Simulation summary

Q: What does r2SCAN meta-GGA give for a neutral Se-on-Ge antisite (Se_{Ge}) in tetragonal Mg2GeSe4 (space group No. 121) (35-atom cell)?
A: The avg. 1NN radial relaxation around the defect (+ outward, − inward) is 0.172 angstrom and the displacement d_max of the most displaced host atom is 0.192 angstrom.

Task: estimate the r2SCAN meta-GGA result for As substituting for S (site 2 of 2) in SrCa5S6 (space group C2/m) (1 in 24) (remark: doubtful: two programs disagree under PBEsol).
Answer: largest atomic spin magnetic moment 0.559 μ_B

Q: What does GGA-PBEsol give for tetragonal AgNi2Si (space group No. 123)?
A: The volume per atom is 12.1 Å3/atom.

Task: estimate the r2SCAN+SOC result for trigonal AgLuTe2 (space group No. 164).
Answer: volume per atom 28.0 Å3/atom

Task: estimate the HSE12 result for tetragonal HfMgSb(001) (space group No. 129) (14.7 Å film).
Answer: calculated bandgap energy 0.00 eV

Task: estimate the HSE03 result for the (101) surface of MgZr2As2 (space group P4/mbm) (12.8 Å film).
Answer: calculated bandgap energy 0.00 eV

Q: What does AM05+U give for a neutral O vacancy (site 3 of 5) in Ni2VPO7 (space group Cm) (33-atom cell)?
A: The net μ_spin per cell is 12 μ_B and the largest atomic spin magnetic moment is 1.803 μ_B.

Task: estimate the HSE06 hybrid DFT result for NbCoNi3Ag (space group R3m) (remark: doubtful: it includes the strain energy of another functional's geometry).
Answer: formation energy from the elements 0.15 eV atom⁻¹

Task: estimate the MACE-MPA-0 (machine-learned potential) result for a Se atom occupying an As lattice site (Se_{As}) (site 2 of 2) in monoclinic Nb4AsP3 (space group No. 6) (1 in 4).
Answer: ΔE_sub 0.45 eV

Q: What does r2SCAN meta-GGA give for neutral F in an interstitial position (F_{i}) in rhombohedral Ca2AsI (space group No. 166) (28-atom cell)?
A: The displacement d_max of the most displaced host atom is 0.554 angstrom.

Q: What does GGA-PBEsol give for orthorhombic MoCrAs2(110) (space group No. 26) (14.5 Å film) (remark: doubtful)?
A: The surface energy is 1.44 J m-2.

Q: What does r2SCAN meta-GGA give for orthorhombic Li2SiO3 (space group No. 36)?
A: The length of lattice vector a is 9.348 angstrom, the b-axis length is 5.358 angstrom and the lattice parameter c is 4.657 angstrom.
Experiment gives it a = 9.36, b = 5.395, c = 4.675 Å (diffraction, on the paper's own axes).

Task: estimate the r2SCAN+D3(BJ)+SOC result for La3PdPtGe2 (space group C2/c) (remark: doubtful: it includes the strain energy of another functional's geometry).
Answer: excess enthalpy over a mechanical mixture of Immm La3Pd2Ge2 and Immm La3Pt2Ge2 0.690 meV per atom

Task: estimate the rVV10 result for a 2D sheet of CdI2-type SiS2 (3 layers).
Answer: conduction band minimum below the vacuum level 5.27 eV

Q: What does HSE06 hybrid DFT give for triclinic B5P2AsBi2 (space group No. 1)?
A: The calculated bandgap energy is 1.29 eV.

Task: estimate the HSE06 hybrid DFT result for Cl substituting for O (site 2 of 2) in YScCu2O4 (space group P-3m1) (1 in 16).
Answer: calculated largest eigenvalue gap in the neighborhood of the Fermi level 1.442 eV, calculated energy of the lowest unoccupied state relative to the highest occupied state 1.227 eV, net μ_spin per cell 1 μ_B and largest atomic spin magnetic moment 0.168 μ_B